First-principles data

Sc2Ni3Si5 (space group Ibam) by DFT-r2SCAN => cell volume per atom 13.9 Å³ per atom
NiFeO(AsO4) (space group Imma) by a test of r2SCAN+U's magnetic order (no splitting calculated) => average altermagnetic spin splitting (HSE06) 0.000 eV
MgBeF4 (space group Cmcm) by PBE0 => theoretical min. direct gap 10.34 eV, D_calc 2.80 g/cm3, formation energy with respect to competing phases 38 meV atom⁻¹
Ca3Al2N4 (space group C2/c) by DFT-PBE => D_calc 3.14 g/cm3, formation energy with respect to competing phases 11 meV atom⁻¹, cohesive energy (E_coh) 4.85 eV/atom [experiment: Ca3Al2N4 (monoclinic, second polymorph): density 3.166 g/cm³ (single crystal, calculated from X-ray cell)]
Zr₃Cd (space group #221), (100) slab by DFT-r2SCAN => specific surface energy 1.65 J/m2
KLiMnSe₂ (space group #119) by r2SCAN with spin-orbit coupling in second variation => orbital moment mL of the most magnetic atom calculated with r²SCAN 0.013 μB
L10 TaIr, (101) slab by DFT-r2SCAN => WF 4.40 eV
TaCl₄ (space group #12) by DFT-HSE06 => theoretical band-gap energy 2.18 eV
Na₆MnCl₈ (space group #225) by DFT-PBE => ΔEf -1.71 eV/atom
SrLaCuO₄ (space group #107) by DFT-PBE => D_calc 6.25 g/cm3, formation energy with respect to competing phases 35 meV atom⁻¹, cohesive energy (E_coh) 5.34 eV/atom, Fermi-level density of states 0.03 per eV per atom
Rb₃GaP₂ (space group #71) by DFT-r2SCAN => magnetic moment 0.00 Bohr magnetons per atom
O1-CoO2 (space group P-3m1) by r2SCAN+rVV10 => cell volume per atom 9.6 Å³ per atom [experiment: CoO2 (Cm): volume 10.12 Å³/atom (diffraction)]
Li₂ThGe₂ (space group #129), non-spin-polarized by DFT-r2SCAN => theoretical band-gap energy 0.00 eV
Cs₃CrCl₆ (space group #14) by DFT-PBE => cell volume per atom 35.5 Å³ per atom
Ni₆GeBi₃S₄ (space group #8) by r2SCAN+rVV10 => ΔEf -0.34 eV/atom
EuHfO₃ (space group #140) by DFT-r2SCAN => largest atomic magnetic moment 6.77 μB, saturation magnetic polarisation Js 1.20 T, energy advantage of parallel spin alignment over the best alternative arrangement 2 meV per magnetic atom
VW₄GaB₂ (space group #140) by DFT-r2SCAN => elastic shear modulus 171 GPa, Young modulus 431 GPa
Zn2CrO4 (space group Fd-3m) by r2SCAN+U => cell volume per atom 10.4 Å³ per atom
LiScS₂ (space group #166) by DFT-PBEsol => αK_T (PBEsol, 300 K) 3.34 MPa/K
Sc(CN2)F (space group Pmmm) by DFT-HSE06 => theoretical min. direct gap 4.06 eV
KCaCl₃ (space group #63) by DFT-r2SCAN => magnetic moment 0.00 Bohr magnetons per atom
UCu₂Si₂ (space group #139) by DFT-PBE => D_calc 8.87 g/cm3, formation energy with respect to competing phases -91 meV atom⁻¹, cohesive energy (E_coh) 4.81 eV/atom, Fermi-level density of states 1.19 per eV per atom
Ba₂Bi₂O₂Te₃ (space group #12) by r2SCAN+rVV10 => cell volume per atom 30.0 Å³ per atom
Eu₂In (space group #62) by DFT-PBE => largest atomic magnetic moment 6.92 μB, saturation magnetic polarisation Js 0.00 T, abs((N_↑ − N_↓)/(N_↑ + N_↓)) at EF 0.0 %, energy advantage of parallel spin alignment over the best alternative arrangement -8 meV per magnetic atom [experiment: saturation moment per atom 4.8 μB (saturation magnetisation)]